Task: estimate the SevenNet-0 (machine-learned potential) result for monoclinic indium gallium aluminum oxide (InGaAl₂O₆) (space group No. 8).
Answer: bulk modulus B_0 146 GPa

In the lab, Ba (Im-3m) shows a bulk modulus of 9.3 GPa (quoted experiment).
Q: What does DFT-PBEsol give for cubic Ba (elemental barium) (space group No. 225)?
A: The bulk modulus B_0 is 9 GPa.

Q: What does DFT-PBE give for tetragonal RhPtPb₄ intermetallic (space group No. 97)?
A: The bulk modulus B_0 is 77 GPa.

In experiments on GaF3 (R-3c), the bulk modulus is 28 GPa (powder, angle-dispersive X-ray diffraction up to 10 GPa).
Task: estimate the optB88-vdW result for GaF3 (space group R-3c).
Answer: bulk modulus B_0 63 GPa